Calculated properties

According to r2SCAN+D4, monoclinic CdZn(OH)₄ (Cc, No. 9) has an atomic volume of 8.9 A^3/atom.
According to DFT-r2SCAN, orthorhombic BaAu₂Se₂ (Fmmm, No. 69) has an atomic volume of 26.8 A^3/atom.
According to r2SCAN+U, rhombohedral Ni₂FeSbO₆ (R3, No. 146) has an atomic volume of 10.5 A^3/atom.
According to DFT-PBE, orthorhombic CsFeO₂ (Cmce, No. 64) has an atomic volume of 20.2 A^3/atom.
At the DFT-PBE level, cubic Li₂IrAl (F-43m, No. 216) shows an atomic volume of 13.4 A^3/atom.
According to DFT-r2SCAN, rhombohedral Lu₁₀Mn₁₂CuC₁₈ (R3m, No. 160) has an atomic volume of 12.2 A^3/atom.
At the r2SCAN+U level, orthorhombic manganese hexafluorosilicate (Pnn2, No. 34) shows an atomic volume of 12.2 A^3/atom.
At the DFT-PBE level, hexagonal NiTi₄N₃ (P6₃/mmc, No. 194) shows an atomic volume of 10.8 A^3/atom.
At the DFT-PBE level, orthorhombic Nd₂Co₂SiC (Immm, No. 71) shows an atomic volume of 17.8 A^3/atom. When it is measured, the volume is 17.99 Å³/atom (296 K, diffraction).
According to DFT-PBE, tetragonal LuZrHgGa₂ (P4₂/mnm, No. 136) has an atomic volume of 20.4 A^3/atom.
At the DFT-PBEsol level, MgNi3B2 (P6222) shows an atomic volume of 9.8 A^3/atom.
At the r2SCAN+U level, monoclinic MnPa₂O₆ (C2/c, No. 15) shows an atomic volume of 12.6 A^3/atom.